Calculated properties

Within EAM (force field), trigonal Al2 Ni1 (P3̄m1, no. 164) (under uniaxial strain of -1.6% in the [0001] direction) (remark: without LO-TO splitting) is found to have a highest Γ-point phonon frequency of 341 cm-1. Within DFT-PBE, a sheet of CrCl3 (on the lattice of CrBr3) (remark: without LO-TO splitting) is found to have a highest Γ-point phonon frequency of 333 cm-1. B20 CoSi (P2₁3, no. 198) (under biaxial strain of +0.5% in the (001) plane) was studied in DFT-PBEsol (remark: without LO-TO splitting), where its highest Γ-point phonon frequency equals 438 cm-1. As measured, unstrained CoSi (P213) has a highest zone-centre phonon of 420 cm⁻¹ (single crystal, infrared reflectivity). Within DFT-PBEsol, hexagonal C2 Si1 Ti1 (P6₃mc, no. 186) (remark: without LO-TO splitting) is found to have a highest Γ-point phonon frequency of 797 cm-1. hexagonal C2 Ga1 Nb1 (P6₃mc, no. 186) was studied in DFT-PBE (remark: without LO-TO splitting), where its highest Γ-point phonon frequency equals 776 cm-1. L21 AuAgZn₂ (under biaxial strain of +1.6% in the (001) plane) was studied in DFT-PBE (remark: without LO-TO splitting), where its highest Γ-point phonon frequency equals 177 cm-1. Cu2ClBr (P3m1) was studied in DFT-PBEsol (remark: without LO-TO splitting), where its highest Γ-point phonon frequency equals 245 cm-1. Within SevenNet-0 (machine-learned potential), orthorhombic Co2 Fe5 Pd2 Pt1 (Amm2, no. 38) (remark: without LO-TO splitting) is found to have a highest Γ-point phonon frequency of 303 cm-1. Within PET-MAD-S 1.6 (machine-learned potential), rhombohedral Cd1 O2 Zn1 (R3m, no. 160) (remark: without LO-TO splitting) is found to have a highest Γ-point phonon frequency of 551 cm-1. beta-MoGe₂ (I4/mmm, no. 139) (under biaxial strain of +1% in the (001) plane, other dimensions fixed) was studied in PET-MAD-S 1.6 (machine-learned potential) (remark: without LO-TO splitting), where its highest Γ-point phonon frequency equals 251 cm-1. tetragonal Al3 Pt12 Zn1 (P4/mmm, no. 123) was studied in PET-OMat-S (machine-learned potential) (remark: without LO-TO splitting), where its highest Γ-point phonon frequency equals 251 cm-1. Within DFT-PBEsol, cubic Ag1 Cl6 Cs2 Y1 (Fm3̄m, no. 225) (under biaxial strain of +2% in the (001) plane) (remark: without LO-TO splitting) is found to have a highest Γ-point phonon frequency of 290 cm-1. A sheet of BN (+0.8% biaxial strain in its plane) was studied in PW91 (remark: without LO-TO splitting), where its highest Γ-point phonon frequency equals 1303 cm-1. orthorhombic As1 B2 In2 N3 (Pmm2, no. 25) was studied in PET-OMat-S (machine-learned potential) (remark: without LO-TO splitting), where its highest Γ-point phonon frequency equals 918 cm-1. Within SevenNet-0 (machine-learned potential), rhombohedral F2 I1 K1 (R3̄m, no. 166) (remark: without LO-TO splitting) is found to have a highest Γ-point phonon frequency of 364 cm-1. trigonal Cu2 Ga1 In1 O4 (P3̄m1, no. 164) was studied in PBE+U (remark: without LO-TO splitting), where its highest Γ-point phonon frequency equals 687 cm-1. Within MACE-MPA-0 (machine-learned potential), hexagonal Pt2 Si3 (P6₃/mmc, no. 194) (under biaxial strain of -1.5% in the (0001) plane) (remark: without LO-TO splitting) is found to have a highest Γ-point phonon frequency of 341 cm-1. orthorhombic Ag1 Cu1 Se1 (Cmcm, no. 63) was studied in PBEsol+U (remark: without LO-TO splitting), where its highest Γ-point phonon frequency equals 229 cm-1. orthorhombic Al1 W7 (Cmmm, no. 65) was studied in MACE-MPA-0 (machine-learned potential) (remark: without LO-TO splitting), where its highest Γ-point phonon frequency equals 301 cm-1. rhombohedral C1 Cr1 N1 Ru1 (R3m, no. 160) was studied in SevenNet-0 (machine-learned potential) (remark: doubtful: it relaxed to a cell whose proportions differ from the given one's by over 8%; without LO-TO splitting), where its highest Γ-point phonon frequency equals 761 cm-1. Within DFT-PBEsol, quartz (SiO₂) (P3₂21, no. 154) (remark: without LO-TO splitting) is found to have a highest Γ-point phonon frequency of 1140 cm-1. When it is measured, the highest zone-centre phonon is 1157 cm⁻¹ (1.5 K, infrared reflectivity fit). Within Stillinger-Weber (force field), a 2D form of Mo1 Se4 W1 (remark: doubtful: the cell may not be fully relaxed; without LO-TO splitting) is found to have a highest Γ-point phonon frequency of 392 cm-1. Within SevenNet-l3i5 (machine-learned potential), orthorhombic Ba1 O6 Sr1 Zr2 (Pmm2, no. 25) (remark: without LO-TO splitting) is found to have a highest Γ-point phonon frequency of 720 cm-1. Within DFT-PBEsol, rhombohedral Ca1 Cl1 N1 Sr1 (R3m, no. 160) (remark: without LO-TO splitting) is found to have a highest Γ-point phonon frequency of 417 cm-1. Within MACE-MPA-0+D3(BJ) (machine-learned potential), a 2D form of Bi1 Sb1 Te3 (remark: without LO-TO splitting) is found to have a highest Γ-point phonon frequency of 182 cm-1. Within rVV10, hexagonal Br2 P1 Pb1 Sc1 (P6̄m2, no. 187) (remark: without LO-TO splitting) is found to have a highest Γ-point phonon frequency of 380 cm-1. Ge was studied in PET-OMat-S (machine-learned potential) (remark: without LO-TO splitting), where its highest Γ-point phonon frequency equals 277 cm-1. Measurements on Ge (Fd-3m) find a highest zone-centre phonon of 301 cm⁻¹ (diamond type, Raman scattering). Within PBE+D3(BJ), 1T-SnSSe (remark: without LO-TO splitting) is found to have a highest Γ-point phonon frequency of 307 cm-1. orthorhombic Pt1 Rb2 S2 (Immm, no. 71) (ε = -3.6% along [100], all other strain components zero) was studied in DFT-PBE (remark: without LO-TO splitting), where its highest Γ-point phonon frequency equals 342 cm-1. Within DFT-PBE, a 2D form of Ge1 S1 (both in-plane lattice constants changed by +0.5%) (remark: doubtful: it relaxed to a cell whose proportions differ from the given one's by over 8%; without LO-TO splitting) is found to have a highest Γ-point phonon frequency of 337 cm-1. tetragonal B2 Cd1 Sb1 Sc6 (P4/mmm, no. 123) was studied in PET-OMAD-S (machine-learned potential) (remark: without LO-TO splitting), where its highest Γ-point phonon frequency equals 505 cm-1. Within DFT-PBEsol, cotunnite-type PbBr₂ (remark: without LO-TO splitting) is found to have a highest Γ-point phonon frequency of 145 cm-1.